DFT-LDA predicts that ordered Ge0.1Si0.9 (I-4m2) has a theoretical smallest direct gap of 0.417 eV.
Experiment gives CuGaO2 (Pna21) a band gap of 1.47 eV (powder, diffuse reflectance absorption edge). DFT (r2SCAN) predicts that 2H delafossite CuGaO2 has a theoretical smallest direct gap of 2.147 eV.
Measurements on unstrained ZnSe (zincblende, F-43m) find a band gap of 2.67 eV. GW (G0W0@PBEsol) gives ZnSe (-0.5% equibiaxial strain in (001)) a theoretical smallest direct gap of 2.067 eV.
As measured, SrTiO3 (Pm-3m) has a smallest direct gap of 3.75 eV (cubic perovskite, Γ-Γ). GW (G0W0@PBE) predicts that cubic SrTiO3 (Pm-3m) has a theoretical smallest direct gap of 3.734 eV.
MS2 gives CdGeO2 (P4mm) a theoretical smallest direct gap of 1.243 eV.
HSE06@PBE predicts that ordered W0.25Mo0.75S2 (P-6m2) (-1% equibiaxial strain in (0001)) has a theoretical smallest direct gap of 2.399 eV.
AM05 predicts that In3ScAl2N6 (P31m) (under uniaxial strain of -2.4% in the [11-20] direction) has a theoretical smallest direct gap of 1.157 eV.
r2SCAN+rVV10 gives Sc2GeSiO7 (Cm) (-1.6% equibiaxial strain in (001)) a theoretical smallest direct gap of 5.315 eV.
In experiments on PbF2 (cubic, Fm-3m), the band gap is 5.0 eV. HSE06@PBE gives PbF2 (P212121) a theoretical smallest direct gap of 5.585 eV.
DFT (PBE) predicts that ZnSn2GeO4 (Cm) (+2.4% equibiaxial strain in (100)) has a theoretical smallest direct gap of 1.814 eV.
hybrid DFT (HSE06) predicts that ZrSSe (P-3m1) has a theoretical smallest direct gap of 1.505 eV.
DFT (PBEsol) predicts that RbLiS (P63/mmc) has a theoretical smallest direct gap of 2.434 eV.
rev-vdW-DF2 predicts that MgSn5O6 (P4mm) has a theoretical smallest direct gap of 1.524 eV.
DFT (PBE) predicts that ordered Sc0.75In0.25N (P4/mmm) has a theoretical smallest direct gap of 0.319 eV.
vdW-DF-C09 gives ZrSi5N8 (I-4) a theoretical smallest direct gap of 3.317 eV.
WC predicts that ordered NaCl0.75Br0.25 (I4/mmm) has a theoretical smallest direct gap of 4.590 eV.
DFT (PBEsol) gives Sr2BiNbO6 (Amm2) a theoretical smallest direct gap of 3.418 eV.
In the lab, YTaO4 (C2/c) shows a band gap of 5.0 eV (transmittance). PBE0@PBE predicts that YTaO4 (I-4m2) has a theoretical smallest direct gap of 5.578 eV.
DFT (PBEsol) gives an atomically thin sheet of ordered In0.5Ga0.5Se (biaxially strained in plane by +1.2%) a theoretical smallest direct gap of 1.505 eV.
DFT (PBE) gives In2Ga2AlN5 (I-4m2) a theoretical smallest direct gap of 0.701 eV.
HSE06@PBE gives Cs2SiP2 (Ibam) (-0.5% uniaxial strain along [010]) a theoretical smallest direct gap of 2.362 eV.
hybrid DFT (HSE06) gives La2YLuO6 (Pm) (+1.6% biaxial strain in the (100) plane) a theoretical smallest direct gap of 5.501 eV.
GW (G0W0@PBE) gives CdI2-type HfS2 (-2% equibiaxial strain in (0001)) a theoretical smallest direct gap of 2.699 eV.
DFT-LDA gives ScInSi2O7 (C2) a theoretical smallest direct gap of 3.572 eV.
PBE+D3(BJ) gives Cs3GaP2 (C2/c) a theoretical smallest direct gap of 1.165 eV.
Experiment gives unstrained BaTiO3 (tetragonal, P4mm) a smallest direct gap of 3.13 eV (single crystal, 298 K, from k^2 extrapolation, optical absorption edge). TPSS predicts that tetragonal BaTiO3 (-1% equibiaxial strain in (001)) has a theoretical smallest direct gap of 2.551 eV.
DFT (PBE) gives InGa2AlO6 (Cm) (+1% biaxial strain in the (001) plane) a theoretical smallest direct gap of 2.046 eV.
Experiment gives Nb2O5 (orthorhombic, Pbam) a band gap of 3.5 eV. HSEsol predicts that Nb2O5 (Pmmn) has a theoretical smallest direct gap of 4.461 eV.
HSEsol predicts that Hf3S4Se2 (P-3m1) (sheared by +0.75% between the [0001] and [1-100] axes) has a theoretical smallest direct gap of 1.678 eV.
GW (G0W0@PBE) gives ordered Hf0.5Zr0.5Se2 (P-4m2) a theoretical smallest direct gap of 0.787 eV.
DFT (PBE) predicts that Tl6AsSbO6 (Cm) has a theoretical smallest direct gap of 1.302 eV.
PBE+D3(BJ) predicts that Sn3S4Se2 (Cm) (-2.25% equibiaxial strain in (001)) has a theoretical smallest direct gap of 0.914 eV.